Crystal & Space group & Case & Method & Remark & Result & observed \\
\hline
BeHgZn3S5 & R3m & - & GGA-PBEsol & - & lowest zone-center optical phonon frequency (negative if imaginary) 26.64 cm-1 & - \\
VSe2 & R3m & at 2 GPa & HSE06+D3(BJ) & - & net spin moment 0.33 μB/atom & - \\
molybdenum (Mo) & - & -3% uniaxial strain along [001] & r2SCAN meta-GGA & - & electron-phonon resistivity at 300 K 5.3 μΩ cm & unstrained Mo (Im-3m): resistivity 5.2 μΩ cm (bulk) \\
HfPtS$_8$Sn$_2$ & C2/m & +3% biaxial strain in the (100) plane, other dimensions held & PET-OMAD-S (machine-learned potential) & - & lowest zone-center optical phonon frequency (negative if imaginary) -39.98 cm-1 & - \\
OTaTi$_3$ & Pm$\bar{3}$m & - & GGA-PBEsol & - & density of states within about 0.2 eV of the Fermi energy 0.802 states/eV per atom; modulus of rigidity (Hill average) 70.21 GPa; aggregate Young's modulus Y (VRH) 186.8 GPa; single-crystal elastic constant C11 239.0 GPa; single-crystal elastic constant C12 155.6 GPa; single-crystal elastic constant C44 99.53 GPa & - \\
IrMgRuTi & F$\bar{4}$3m & -2% biaxial strain in the (111) plane & HSE06 hybrid DFT & - & density of states within about 0.2 eV of the Fermi energy 0.475 states/eV per atom; mean Fermi speed 6.162 10⁵ m/s; strain energy 12.85 meV/atom; average in-plane stress (σ$_{xx}$ + σ$_{yy}$)/2 (tensile > 0) -7.299 GPa & - \\
Al$_3$Ir$_2$Mn & P4/mmm & - & HSE06 hybrid DFT & doubtful: it relaxed to a cell whose proportions differ from the given one's by over 8% & lowest zone-center optical phonon frequency (negative if imaginary) 87.55 cm-1 & - \\
S$_4$SnTi & P222$_1$ & - & r2SCAN meta-GGA & without LO-TO splitting & highest phonon wavenumber at q = 0 (without LO–TO splitting) 435 cm-1 & - \\
Al$_3$BInSb$_5$ & Imm2 & - & PET-OMat-S (machine-learned potential) & without LO-TO splitting & highest phonon wavenumber at q = 0 (without LO–TO splitting) 460 cm-1 & - \\
Ag$_2$AlGaZr$_2$ & P$\bar{6}$m2 & - & HSE06 hybrid DFT & - & volume 18.5 A^3/atom & - \\
AgLi$_5$O$_8$Sb$_2$ & P$\bar{4}$ & - & r2SCAN meta-GGA & - & CBM effective mass 0.45 mₑ & - \\
Ba$_2$OTe & P4/nmm & - & GLLB-SC & - & theoretical smallest valence-to-conduction band gap at the same k-point 3.826 eV & band gap 2.93 eV (single crystal, optical absorption edge) \\